First-principles data

DFT (LDA) run on Li2NaTa3O9 (space group P-3m1) finished: formation energy per atom = -2.93 eV per atom
DFT-HSE06 run on CoGe2 (space group Pnnm) (remark: doubtful: it includes the strain energy of another functional's geometry) finished: energy per atom referenced to the I4/mcm structure = 2.16 meV per atom
DFT-PBEsol run on Na3HF2 (space group Immm), -0.8% uniaxial strain along [001] finished: volume per atom = 12.7 Å^3/atom
DFT-PBEsol run on ordered Al0.5Ga0.5N (space group P3m1), (2+2) SL finished: average κ_L at 300 K = 135.1 W/mK, 300 K lattice thermal conductivity (LTC) transverse to the c axis = 162.9 W/mK, c-axis phonon thermal conductivity κ_ph at T = 300 K = 79.45 W/mK, average lattice thermal conductivity of the isotopically pure crystal at 300 K = 144.8 W/mK
PET-MAD-S 1.6 (machine-learned potential) run on HfTaPd10 (space group C2/m) finished: volume per atom = 15.4 Å^3/atom
DFT-r2SCAN run on ordered Sn0.5Ge2.5N4 (space group F-43m), -0.8% biaxial strain parallel to (001) finished: calculated E_g (direct) = 2.308 eV
DFT-PBEsol run on AlNbO4 (space group P21/c) finished: lowest optical phonon frequency at Γ (imaginary shown as negative) = -69.25 cm⁻¹, average ε_∞ = 5.384, mean long-wavelength refractive index = 2.320
rVV10 run on AgAuBr2Cl2 (space group P-1), -1.5% biaxial strain parallel to (001) finished: volume per atom = 25.9 Å^3/atom
DFT-HSE06 run on AgPt2Ga (space group I4/mmm) finished: DOS near E_F (about ±0.2 eV) = 0.204 states/eV per atom, ⟨v_F⟩ = 12.35 10⁵ m/s
vdW-DF3-opt2 run on SbPTeSe2 (space group Cm) (remark: doubtful: the gap is so narrow that the bands may be crossed or inverted) finished: calculated band gap = 0.11 eV
PET-OMAD-S (machine-learned potential) run on GaAl2P3 (space group Immm) (remark: without LO-TO splitting) finished: highest phonon wavenumber at q = 0 (without LO–TO splitting) = 311 cm⁻¹
N12 run on Co5Ga (space group Cmmm) finished: volume per atom = 10.8 Å^3/atom
DFT-PBEsol run on InAlGaP3 (space group Cc) finished: static relative permittivity = 12.4
DFT-PBEsol run on Y2SiS (space group R-3m) finished: DOS near E_F (about ±0.2 eV) = 0.323 states/eV per atom, ⟨v_F⟩ = 4.220 10⁵ m/s, Hill shear modulus = 41.47 GPa, Young's modulus (Voigt–Reuss–Hill average) = 106.0 GPa, second-order elastic constant C11 = 119.8 GPa, second-order elastic constant C12 = 55.29 GPa
r2SCAN+D4 run on K2Na2OSe (space group P4mm) finished: calculated band gap = 2.39 eV
DFT-HSE06 run on Sr2Mg5Ga3 (space group Amm2) finished: formation energy per atom = -0.25 eV per atom
DFT-r2SCAN run on VRuGe (space group P-6m2), in the unit cell of NbRuGe (remark: without LO-TO splitting) finished: highest phonon wavenumber at q = 0 (without LO–TO splitting) = 248 cm⁻¹
DFT-HSE06 run on ordered Mg0.25Hg0.125Zn0.625S (space group P3m1) finished: cell parameter a = 3.912 Å, length of lattice vector c = 25.75 Å, theoretical density = 4.051 g cm⁻³, mean distance to the closest neighbouring atom = 2.377 Å
DFT-r2SCAN run on V2InN (space group P63/mmc), in the unit cell of Ti2InN (remark: doubtful) finished: resistivity ρ at 300 K = 137.2 μΩ·cm
DFT-PBEsol run on Sc3AlC (space group P63/mmc), in the unit cell of Sc3AlO finished: DOS near E_F (about ±0.2 eV) = 0.378 states/eV per atom
optB86b-vdW run on Mg2LaTaSe6 (space group R-3) finished: calculated band gap = 0.65 eV
HISS+SOC run on Si3Ge3N8 (space group R-3m) finished: average electron effective mass = 0.36 m_e
DFT-PBEsol run on RbCeS2 (space group R-3m), +2.4% [1-100] uniaxial strain finished: lowest optical phonon frequency at Γ (imaginary shown as negative) = 69.73 cm⁻¹
DFT-HSE06 run on MnCo2Ge (space group Fm-3m) finished: lowest optical phonon frequency at Γ (imaginary shown as negative) = 205.1 cm⁻¹
DFT (LDA) run on BaNiZnCl6 (space group P312) finished: magnetic moment per atom = 0.22 Bohr magnetons per atom
DFT-r2SCAN run on L10 CoPt, under uniaxial strain of +2.4% in the [110] direction, other dimensions fixed finished: magnetic moment per atom = 1.23 Bohr magnetons per atom [experiment: unstrained CoPt (P4/mmm): net moment = 1.2 μB/atom]
SevenNet-0 (machine-learned potential) run on PdNiAuSn (space group I-4m2) finished: lowest optical phonon frequency at Γ (imaginary shown as negative) = 73.93 cm⁻¹
PET-OMAD-S (machine-learned potential) run on MgSnPbTe3 (space group Imm2) finished: lowest optical phonon frequency at Γ (imaginary shown as negative) = 32.51 cm⁻¹
PBEsol+U run on K2CuAuO4 (space group Amm2) finished: calculated E_g (direct) = 0.880 eV
Hartree-Fock run on Sn3O4 (space group P21/c) finished: calculated band gap = 7.79 eV [experiment: Sn3O4 (P21/c): band gap = 2.61 eV (nanostructure, diffuse reflectance)]
r2SCAN+D4 run on LiZn2GaS4 (space group I-42m), at a pressure of 5 GPa finished: calculated band gap = 3.49 eV
DFT-PBEsol run on CaY2S3O (space group Cm) (remark: without LO-TO splitting) finished: highest phonon wavenumber at q = 0 (without LO–TO splitting) = 403 cm⁻¹